Calculated properties

[HSE06] InAlTe3 (Cc), (010)-oriented surface, 19.3 Å film: calculated band gap = 1.47 eV
[LDA] Ti3Se (I-4), (100)-oriented surface, 10.1 Å film: calculated band gap = 0.00 eV
[PBEsol] CrIr2Pd (R-3m), (11-20)-oriented surface, 5.4 Å film: density of states within about 0.2 eV of the Fermi level = 1.151 states/eV per atom
[optB88-vdW] MgZn2P2, slab cut parallel to the (11-20) plane, about 8 Å thick (on the ordered crystal's own axes): ionization potential = 4.70 eV
[PBEsol] Mg7Zn (P-6m2), neutral Zn vacancy, 48-atom cell, Zn-rich (remark: doubtful): formation energy = 0.90 eV
[PBEsol] PtNiCu6 (C2/m), (010) surface, 9.1 Å film: surface energy = 1.98 J/m2
[SCAN+rVV10] 1T-PtSe2 (P-3m1): density of states within about 0.4 eV of the Fermi level = 0.133 states/eV per atom
[PBEsol] Mg4Ta3TiN8 (R-3m), neutral Mg vacancy defect (Vac_Mg) (site 1 of 2), 32-atom cell: density of states within about 0.4 eV of the Fermi level = 0.237 states/eV per atom
[r2SCAN+rVV10] CuAlTe2 (I-42d), Ta substituting for Al, 1 in 8: substitution energy = 2.53 eV
[PBEsol] La2Cu3Al (P6_3/mmc), (10-10)-oriented surface, 9.6 Å film: surface energy = 1.09 J/m2
[PBEsol] Cu2SiS3 (Imm2), (010)-oriented surface, 10.8 Å film: calculated band gap = 0.30 eV [measured: bulk Cu2SiS3 (Cc): band gap 2.56 eV (powder)]
[PBEsol] ordered SrTe0.75Se1.25 (P1): bulk modulus = 37 GPa
[r2SCAN+D3(BJ)] LiBi3O4At2 (Amm2), (110)-oriented surface, 4.0 Å film: electron affinity = 3.07 eV
[LDA] Sb4SeSTe4 (Pm): calculated band gap = 0.16 eV
[HSE12] CsH2N, slab cut parallel to the (110) plane, about 10 Å thick (on the ordered crystal's own axes), with Li for the outermost H: calculated smallest direct gap = 0.843 eV
[PBEsol] BaPdIn (C2/m): elastic Debye temperature = 161.0 K